Computed values

- rhombohedral In2Ga3AsBi4 (space group R3m): r²SCAN V/N 32.6 A^3/atom
- monoclinic MoW2Nb3 (space group P2/m), +2.25% [001] uniaxial strain, lateral dimensions fixed: PET-OMat-S (machine-learned potential) (remark: without LO-TO splitting) ω_max(Γ) 221 cm⁻¹
- tetragonal CdCs2Cl3I (space group I4mm), cell parameters taken from Cs2PbCl3I: HISS+SOC theoretical band gap E_g 4.08 eV
- PdPtAs4 (space group P21/c): PET-OMAD-S (machine-learned potential) V/N 17.9 A^3/atom
- monoclinic GeSiN2O (space group Cm), +1.5% biaxial strain in (001), no Poisson relaxation: PET-MAD-S 1.6 (machine-learned potential) E_strain 5.382 meV atom⁻¹, average in-plane stress (tensile positive) 4.465 GPa
- hexagonal Ni2Mo (space group P6/mmm): EAM (force field) stiffness matrix element C44 27.38 GPa, isotropic Poisson ratio (VRH) 0.334, isotropic aggregate V_P 4.651 km/s, v_t (polycrystal) 2.321 km/s, Θ_D (elastic) 328.6 K
- CrSiTe3 (space group R-3): r2SCAN+rVV10 maximum atom-resolved spin moment 3.311 Bohr magnetons [experiment: ordered moment = 2.8 μB (rhombohedral van der Waals layered, single crystal, for Cr, 2 K, isothermal magnetization)]
- orthorhombic ordered Ge0.25Si0.75 (space group Pmn21): r²SCAN softest optical mode frequency at q = 0 (negative if unstable) 106.1 cm⁻¹, Tr(κ_L)/3 at 300 K 63.75 W/m-K, average κ_L at 300 K (isotopically pure) 70.89 W/m-K [experiment: Ge0.25Si0.75 (alloy, amorphous): thermal conductivity = 0.76 W/(m K) (298 K, cross-plane, sputtered film)]
- perovskite strontium ferrate(IV), [001] axis strained uniaxially by +4.5%: TM average DOS within approximately ±0.2 eV of the Fermi level 0.226 states/eV per atom, spin polarization near the Fermi level -26.88 %, maximum atom-resolved spin moment 2.909 Bohr magnetons, E_strain 15.00 meV atom⁻¹, σ_uniaxial (tensile > 0) 9.064 GPa [experiment: unstrained SrFeO3 (cubic perovskite, Pm-3m): ordered moment = 2.7 μB (for Fe, spiral order, near-stoichiometric oxygen)]
- tetragonal aurous chloride (space group I41/amd), (001) biaxial strain, ε = +3%: PBEsol E_strain 2.849 meV atom⁻¹, average in-plane stress (tensile positive) 0.680 GPa
- tetragonal AlFe2Si (space group P4/mmm), (100) biaxial strain, ε = -3.6%: HSE06 V/N 10.1 A^3/atom
- orthorhombic ThCa2Te3S (space group Amm2): r²SCAN S–neighbour distance averaged over the 4 closest atoms 2.857 Å
- tetragonal ordered Ga0.25Al0.75Sb (space group P-4m2): r²SCAN (remark: without LO-TO splitting) ω_max(Γ) 341 cm⁻¹
- hexagonal MgCaGe (space group P63/mmc): HISS bulk modulus K 43 GPa
- tetragonal ScCuTe2 (space group I-42d): HSE06 V/N 30.8 A^3/atom
- monoclinic ordered Hf0.5Ti0.5Te3 (space group Pm): rVV10 bulk modulus K 35 GPa